## Heusler Fe$_2$MnSi
PET-OMat (a learned potential that was trained on PBE), at its own relaxed structure and not DFT's results
volume per atom: 10.8 Å³/atom
measured: volume 10.92 Å³/atom (diffraction)

## Rb$_2$In$_2$(Te$_4$O$_{10}$)(TeO$_3$)$_2$ (space group P$\bar{1}$)
PBE+D3 results
volume per atom: 17.5 Å³/atom
measured: volume 17.27 Å³/atom (298 K, diffraction)

## sodium hexatitanate (Na$_2$Ti$_6$O$_{13}$) (space group C2/m)
rev-vdW-DF2 results
volume per atom: 12.3 Å³/atom
measured: volume 12.20 Å³/atom (diffraction)

## CsDyCdSe$_3$ (space group Cmcm)
r2SCAN+D3 results
volume per atom: 31.0 Å³/atom
measured: volume 31.00 Å³/atom (153 K, diffraction)

## L12 ScPt$_3$
GGA-PBE results
volume per atom: 16.1 Å³/atom
measured: volume 15.50 Å³/atom (diffraction)

## KSb$_5$S$_8$ (space group Pc)
GGA-PBEsol results
volume per atom: 25.0 Å³/atom

## kagome iron germanide
revPBE results
volume per atom: 14.7 Å³/atom
measured: FeGe (P213): volume 12.89 Å³/atom (diffraction)

## tetragonal potassium hydrogen fluoride
MACE-MPA-0 (a learned potential that was trained on PBE), at its own relaxed structure and not DFT's results
volume per atom: 14.4 Å³/atom
measured: volume 13.68 Å³/atom (diffraction)